Simulation summary

| compound | symmetry | system | theory | result | experimental value |
|---|---|---|---|---|---|
| BC8 C | - | (110)-plane biaxial strain: -2.4% | SevenNet-l3i5+D3(BJ) (machine-learned potential) | V/N 5.3 Å³ per atom | unstrained C (Fd-3m): volume 5.67 Å³/atom (diffraction) |
| AsBiO6Ru2 | No. 146 | - | PBEsol | a-axis length 5.625 Å; length of lattice vector c 12.64 Å; D_calc 8.371 g/cc; average nearest-neighbor distance 2.035 Å; minimum first-shell distance around As 2.001 Å; largest As–ligand distance in the first coordination shell 2.001 Å | - |